{"compound": "AsGa6N4P", "space_group": "#156", "method": "DFT (PBEsol)", "V/N [Å^3/atom]": 14}
{"compound": "C4Mo2SiZr", "space_group": "#156", "system": "-1% biaxial strain in the (10-10) plane", "method": "DFT (PBEsol)", "V/N [Å^3/atom]": 13}
{"compound": "BaNb2O6Sr", "space_group": "#225", "method": "TM", "V/N [Å^3/atom]": 14}
{"compound": "Li2InGaSe4", "space_group": "I-42m", "method": "DFT (PBEsol)", "V/N [Å^3/atom]": 24}
{"compound": "Se4Sn3Te2", "space_group": "#156", "method": "DFT-LDA", "remark": "doubtful: it relaxed to a cell whose proportions differ from the given one's by over 8%", "V/N [Å^3/atom]": 27}
{"compound": "Cu2SnTe3", "space_group": "#44", "method": "DFT-LDA", "V/N [Å^3/atom]": 28}
{"compound": "stannite CuZn2InS4", "space_group": "I-42m", "system": "+2.4% uniaxial strain along [110]", "method": "PET-MAD-S 1.6 (machine-learned potential)", "V/N [Å^3/atom]": 21}
{"compound": "Cu2O6SnTi", "space_group": "#25", "method": "rVV10", "remark": "not the ground state", "V/N [Å^3/atom]": 12}
{"compound": "hexagonal FeInO3", "system": "at 12 GPa", "observed": "FeInO3 (P63/mmc) at ambient pressure: volume 11.67 Å³/atom (296 K, diffraction)", "method": "HSE12s", "remark": "not the ground state", "V/N [Å^3/atom]": 11}
{"compound": "Al2GaNP2", "space_group": "#44", "method": "DFT-LDA", "V/N [Å^3/atom]": 16}
{"compound": "BaMg4Pb2Si", "space_group": "P4/mmm", "method": "PET-MAD-S 1.6 (machine-learned potential)", "V/N [Å^3/atom]": 27}
{"compound": "CdInRh2", "space_group": "#123", "method": "AM05", "V/N [Å^3/atom]": 16}
{"compound": "HfTiNb2Ge2", "space_group": "I4mm", "method": "DFT (PBEsol)", "V/N [Å^3/atom]": 17}
{"compound": "Ta2MoN3", "space_group": "P-62c", "method": "r2SCAN meta-GGA", "V/N [Å^3/atom]": 11}
{"compound": "rutile VO2", "space_group": "P42/mnm", "system": "-0.75% biaxial strain in the (110) plane", "observed": "unstrained VO2 (P42/mnm): volume 9.77 Å³/atom (diffraction)", "method": "DFT (PBEsol)", "V/N [Å^3/atom]": 9}
{"compound": "AlIn2S2Se2", "space_group": "#12", "method": "r2SCAN meta-GGA", "V/N [Å^3/atom]": 22}